Calculated properties

DFT-HSE06 gives CdSe (space group P4₂/mnm, #136) an atomic volume of 30.5 Å3/atom. Experimentally, CdSe (P63mc) has a volume of 28.05 Å³/atom (diffraction). r2SCAN, from the optical spectrum gives Cs2Au3 (space group Immm) a plasma frequency of the Drude term of 3.75 eV. DFT-r2SCAN predicts that CaCeN₂ (space group I4₁/amd, #141) has an E_form of -1.52 eV per atom. DFT-r2SCAN predicts that Rh₄BeSi₂ (space group Pnma, #62) has an E_form of -0.81 eV per atom. r2SCAN+rVV10 predicts that AlN (space group F-43m, #216) (temperature: 300, grain: 20) has a phonon thermal conductivity along the c axis at 300 K from r2SCAN Boltzmann transport calculations of 321.45 W/m-K. In experiments on AlN (wurtzite, P63mc), the thermal conductivity is 2.85 W/(cm K) (300 K, highest measured value). DFT-r2SCAN predicts that CaPtGe (space group P2₁3, #198) has a ρ of 7.60 g cm⁻³, an energy relative to the most stable decomposition products of 37 meV per atom, a cohesive energy of 4.82 eV per atom and a DOS at the Fermi level of 0.191 per eV per atom. r2SCAN+D4 gives Li₂Se₂ (space group R-3m, #166) a total magnetic moment per atom of 0.00 Bohr magnetons per atom. DFT-r2SCAN predicts that the (010) surface of Mg₇SiN₆ (space group Ibam, #72) has an E_surf of 1.66 J/m². DFT-HSE06 predicts that Mg₁₁Zn(NO₃)₂(OH)₁₄F₈ (space group P1, #1) has a calculated VBM–CBM gap of 4.39 eV. DFT-r2SCAN gives BaMg2Ag4 (space group I4/mmm) a ρ of 6.53 g cm⁻³, an energy relative to the most stable decomposition products of 38 meV per atom, a cohesive energy of 2.63 eV per atom and a DOS at the Fermi level of 0.32 per eV per atom. DFT-r2SCAN gives MoTc₂Ga (space group Fm-3m, #225) (spin-orbit: if heavy) an ω_log (r2SCAN, with any SOC correction) of 17.6 meV, a clean-limit London penetration depth (r2SCAN, with any spin-orbit correction) of 50 nm, a clean-limit coherence length (r2SCAN, with any SOC correction) of 314 nm, a spread of the SC gap Δ(k) over the FS (r2SCAN, incl. any SOC correction) of 110 %, a λ⟨ω²⟩ (r2SCAN, with any SOC correction) of 191 meV² and a Jd (clean limit) of 13 MA/cm². r2SCANh predicts that Bi₂Ti₃O₉ (space group P2₁, #4) has a total magnetic moment per atom of 0.00 Bohr magnetons per atom. DFT-r2SCAN predicts that KNa2PO4 (space group P-421c) has an ε∞ of 2.30, a lowest zone-center optical phonon frequency of 50 1/cm, a maximum zone-center phonon frequency with LO-TO splitting of 1079 1/cm and a mean polar phonon frequency of 116 1/cm. DFT-r2SCAN predicts that Nb₅Si₃ (space group I4/mcm, #140) has a blueshift of the highest-frequency Raman-active mode under 1% linear compression of 20.1 1/cm. DFT-r2SCAN gives ZnSc₃N₂ (space group P6₃/mmc, #194) a lowest of the three principal plasma energies of 1.57 eV, an ωp,mid/ωp,max (principal values) of 1, a solar absorptance of a flat surface of 50 %, a visible light transmittance of a film 10 nm thick of 55 %, a plasmonic figure of merit −ε′/ε″ at 633 nm of 0.27 and an optical reflectivity at a wavelength of 633 nm of 49 %. AMSET without the carriers' screening of phonons (r2SCAN's bands fitted to HSE06's, with spin-orbit coupling) predicts that Cd₄Sb₄AsP₃ (space group C2, #5) (temperature: 600, bands: hse06, carriers: electrons, doping: 19) has a Seebeck coefficient calculated with AMSET at 600 K and an electron concentration of 10¹⁹ cm⁻³ of -397 μV/K, an AMSET power factor at 600 K and optimal electron doping of 34.2 μW/(cm K²), a maximum n-type power factor along the best axis at 600 K (AMSET) of 47.1 μW/(cm K²), an AMSET n-type PF_best/PF_worst at 600 K and the optimal doping for the best axis of 5.3 and a maximum n-type thermoelectric figure of merit at 600 K for an assumed κL of 0.85.